Computed values

[LDA] Bi2SeTe2 (R3m): Voigt–Reuss–Hill shear modulus = 26.71 GPa, Young's modulus E in the Hill approximation = 66.81 GPa, c11 = 87.10 GPa, c12 = 24.15 GPa, c13 = 31.52 GPa
[GGA-PBE] ordered NbS₁.₅Se₀.₅, 2D sheet, lattice parameters set to Mo₂S₃Se values: theoretical E_gap = 0.0 eV
[LDA] LiScO₂ (lithium scandium oxide) (I4₁/amd, tetragonal) (remark: doubtful): mh* (harmonic average over directions) = 1.360 m₀
[GGA-PBE] As₂Se₃ (arsenic(III) selenide), 2D sheet: electron affinity χ = 4.7 eV
[GFN1-xTB (tight binding)] ordered Sn₀.₅Ge₀.₅ (P6₃mc, hexagonal): E − E(I4̄m2) = 152.8 meV atom⁻¹
[HSE06@PBE] WTeMo2O12 (Cm), -1% biaxial strain in the (001) plane: theoretical minimum direct band gap = 2.583 eV
[revTPSS] CaZn₂NSb (Pmmm, orthorhombic), under 4.5 GPa pressure: electronic DOS in a window of about ±0.2 eV centered on the Fermi energy = 0.273 states/eV per atom
[GGA-PBE] CrFeSb₈ (C2/c, monoclinic): volume per atom = 27 Å^3/atom
[r²SCAN] Hg₂CrGe₂ (Imm2, orthorhombic) (remark: doubtful: it includes the strain energy of another functional's geometry): heat of formation = 0.3 eV per atom
[rev-vdW-DF2] WTiMo₂Te₈ (P3m1, trigonal): volume per atom = 26 Å^3/atom
[PET-OMAD-S (machine-learned potential)] MgBi (P6̄m2, hexagonal), +1% isotropic strain within the (0001) plane: lowest zone-center optical phonon frequency (negative if imaginary) = 124.0 1/cm
[LDA] K₃BaSe₂I (P4/mmm, tetragonal), lattice parameters set to K₃BaSe₂Br values: theoretical minimum direct band gap = 0.866 eV
[r²SCAN] NaPbSi (P63/mmc): D_calc = 6.115 g/cm^3, average nearest-neighbor distance = 3.001 Å, lattice parameter a = 5.084 Å, cell length c = 6.268 Å, mean distance d_avg of the 14 nearest atoms from the Na site = 3.299 Å
[GGA-PBE] ScAu₂FeO₄ (P3̄m1, trigonal) (remark: not the ground state): electronic DOS in a window of about ±0.2 eV centered on the Fermi energy = 0.412 states/eV per atom, spin polarisation in the vicinity of the Fermi level = -12.04 %, largest atomic spin magnetic moment = 3.965 μB
[GFN1-xTB (tight binding)] GaAl₂PAs₂ (I4̄m2, tetragonal), +2% isotropic strain within the (001) plane: volume per atom = 23 Å^3/atom
[LDA] SnPtSe₄ (C2/m, monoclinic), -2.4% isotropic strain within the (100) plane: electronic DOS in a window of about ±0.2 eV centered on the Fermi energy = 0.079 states/eV per atom
[GGA-PBEsol] CsCdP₃O₆ (R3, rhombohedral): D_calc = 3.790 g/cm^3, average nearest-neighbor distance = 1.769 Å, lattice parameter a = 9.388 Å, cell length c = 7.477 Å, mean distance d_avg of the 2 nearest atoms from the P site = 1.589 Å
[optB86b-vdW] CoPtNi₆Si₈ (Pm, monoclinic), under 2.5 GPa pressure: electronic DOS in a window of about ±0.4 eV centered on the Fermi energy = 0.273 states/eV per atom
[PET-OMat-S (machine-learned potential)] BaF₂ (barium difluoride) (Fm3̄m, cubic), lattice parameters set to SrF₂ values (remark: without LO-TO splitting): ω_max(Γ) = 329 1/cm [expt.: unstrained BaF2 (fluorite, Fm-3m): highest zone-centre phonon 240.9 cm⁻¹ (single crystal, 300 K, Raman spectroscopy)]
[r²SCAN] Cd₂HgS₂Se (P3m1, trigonal), +0.8% isotropic strain within the (0001) plane: energy difference ΔE with respect to the unstrained lattice = 0.813 meV atom⁻¹, mean in-plane stress σ∥ (positive = tensile) = 0.726 GPa
[MACE-MPA-0 (machine-learned potential)] HgGeSb₂ (R3m, rhombohedral): volume per atom = 33 Å^3/atom
[GGA-PBE] GeBiSbTe₄ (I4̄m2, tetragonal): heat of formation = 0.0 eV per atom
[PET-MAD-S 1.6 (machine-learned potential)] Ru3Rh (Pm-3m), +2% biaxial strain in the (110) plane: volume per atom = 14 Å^3/atom
[PBE+D3(BJ)] ordered Ta₀.₂₅Nb₀.₇₅Te₂ (P2/m, monoclinic): electronic DOS in a window of about ±0.4 eV centered on the Fermi energy = 0.647 states/eV per atom
[r²SCAN] Ge₂Sc₂S₂Te₃ (Cm, monoclinic): conduction-band effective mass = 0.60 m₀
[LDA+SOC] Al4SbAs3 (P-43m), +1.5% biaxial strain in the (001) plane, other dimensions held: energy difference ΔE with respect to the unstrained lattice = 5.046 meV atom⁻¹, mean in-plane stress σ∥ (positive = tensile) = 2.197 GPa
[SevenNet-0 (machine-learned potential)] MnBi2SnO6 (Cm): lowest zone-center optical phonon frequency (negative if imaginary) = -62.28 1/cm
[GGA-PBE] InGaBP₃ (Cm, monoclinic): mh* (harmonic average over directions) = 0.346 m₀
[PET-OMat-S (machine-learned potential)] Ga3AlN4 (Pm), +1% biaxial strain in the (001) plane: volume per atom = 12 Å^3/atom
[r²SCAN] Lu₂Zn₁₇ (R3̄m, rhombohedral) (remark: doubtful: it includes the strain energy of another functional's geometry): heat of formation = -0.2 eV per atom
[r²SCAN] ZrCl₄ (zirconium chloride) (P2/c, monoclinic), -3% axial strain in the [010] direction: conduction-band effective mass = 3.06 m₀
[HSE06@PBE] Sb4Se3Te3, sheet: theoretical minimum direct band gap = 0.885 eV